Calculated properties

| Formula | Symmetry | System | Functional | Remark | Cell volume per atom [Å³/atom] | lab value |
|---|---|---|---|---|---|---|
| Fe6 Ge1 Si1 | P4/mmm, #123 | biaxial ε$_∥$ = -1%, (001) plane | SevenNet-0 (machine-learned potential) | - | 11.7 | - |
| Cr2 Sb1 Te1 | P$\bar{6}$m2, #187 | biaxial ε$_∥$ = -2.4%, (0001) plane | DFT-PBEsol | - | 19.7 | - |
| Co1 Cu1 Fe1 Pd1 | Pmmm, #47 | biaxial ε$_∥$ = +3%, (001) plane | PET-OMat-S (machine-learned potential) | - | 13.0 | - |
| O2 Zr1 | Pca2$_1$, #29 | - | DFT-PBEsol | - | 11.2 | volume = 11.28 Å³/atom (diffraction) |
| Ga1 In1 Te2 | I222, #23 | pressure: 4 GPa | DFT (LDA) | - | 25.1 | - |
| Zn3InScO6 | R3m | - | MACE-MPA-0 (machine-learned potential) | - | 12.9 | - |
| LiZn2InSe4 | I-42m | - | DFT-PBE | - | 25.0 | - |
| WCS | C2/m | at 7.5 GPa | PET-MAD-S 1.6 (machine-learned potential) | - | 11.4 | - |
| Hf1 N4 Nb2 Ta1 | Pmm2, #25 | - | DFT (LDA) | - | 10.5 | - |
| Al3 Fe1 | Pm$\bar{3}$m, #221 | biaxial ε$_∥$ = -3.6%, (110) plane | DFT-PBE | doubtful | 13.1 | - |
| Mn1 Ni2 P1 | Fm$\bar{3}$m, #225 | - | MACE-MPA-0 (machine-learned potential) | - | 11.7 | - |
| Cr1 F12 Ir1 K6 | R$\bar{3}$m, #166 | pressure: 8 GPa | DFT-PBE | - | 15.5 | - |
| α-quartz SiO2 | P3121 | - | DFT-PBE | - | 13.4 | volume = 12.54 Å³/atom (diffraction) |
| As5 Ga4 Sb1 | Cm, #8 | - | MACE-MPA-0 (machine-learned potential) | - | 24.9 | - |
| S1 Se1 Ti1 | P6$_3$mc, #186 | - | rev-vdW-DF2 | - | 20.7 | - |
| Si5GeN8 | Pm | +0.75% biaxial strain in the (001) plane | GFN1-xTB (tight binding) | - | 11.7 | - |